DFT results

R8 Ge was studied in DFT-r2SCAN, where its mean atomic volume equals 20.9 A^3/atom. In the lab, Ge (Fd-3m) shows a volume of 22.64 Å³/atom (298 K, diffraction).

CsOH (Cmc21) was studied in DFT-PBE, where its mean atomic volume equals 19.9 A^3/atom.